First-principles data

* TaBi2AgO6 (space group P21/c): r²SCAN (remark: has imaginary modes; without LO-TO splitting) highest-frequency Γ mode without LO–TO splitting 809 cm⁻¹
* ordered Sr0.5Ca0.5TiO3 (space group Cmcm): r²SCAN (remark: has imaginary modes; without LO-TO splitting) highest-frequency Γ mode without LO–TO splitting 823 cm⁻¹
* Ba7TiB6O18 (space group R-3): r²SCAN (remark: without LO-TO splitting) highest-frequency Γ mode without LO–TO splitting 1317 cm⁻¹
* NaCa4B3O9 (space group Ama2): r²SCAN (remark: without LO-TO splitting) highest-frequency Γ mode without LO–TO splitting 1316 cm⁻¹
* SnLaBa2S5 (space group Cmc21): r2SCAN+rVV10 (remark: has imaginary modes; without LO-TO splitting) highest-frequency Γ mode without LO–TO splitting 324 cm⁻¹
* CaPbO3 (space group Pnma): r²SCAN (remark: has imaginary modes; without LO-TO splitting) highest-frequency Γ mode without LO–TO splitting 601 cm⁻¹
* Nb3Ba4O12 (space group P63mc): r²SCAN (remark: has imaginary modes; without LO-TO splitting) highest-frequency Γ mode without LO–TO splitting 821 cm⁻¹
* L21 AlNbFe2: r²SCAN (remark: without LO-TO splitting) highest-frequency Γ mode without LO–TO splitting 348 cm⁻¹
* hexagonal LaO3H3: r²SCAN (remark: without LO-TO splitting) highest-frequency Γ mode without LO–TO splitting 3795 cm⁻¹; vs observed: highest zone-centre phonon 3616 cm⁻¹ (hexagonal, powder, FT-IR)
* FeH2P2O7 (space group C2/c): r2SCAN+U (remark: without LO-TO splitting) highest-frequency Γ mode without LO–TO splitting 2802 cm⁻¹
* TiMg4N4 (space group P-1): r²SCAN (remark: without LO-TO splitting) highest-frequency Γ mode without LO–TO splitting 788 cm⁻¹
* CdC2H3PO3·H2O (space group Pmn21): r2SCAN+rVV10 (remark: without LO-TO splitting) highest-frequency Γ mode without LO–TO splitting 3519 cm⁻¹
* C15 Pt2Sr: r²SCAN (remark: without LO-TO splitting) highest-frequency Γ mode without LO–TO splitting 190 cm⁻¹
* Cr4Nb2Si5 (space group Ibam): r²SCAN (remark: has imaginary modes; without LO-TO splitting) highest-frequency Γ mode without LO–TO splitting 517 cm⁻¹
* ordered BaW0.5Mo0.5O4 (space group I-4): r²SCAN (remark: without LO-TO splitting) highest-frequency Γ mode without LO–TO splitting 939 cm⁻¹
* Pt2ThGe2 (space group P4/nmm): r²SCAN (remark: has imaginary modes; without LO-TO splitting) highest-frequency Γ mode without LO–TO splitting 246 cm⁻¹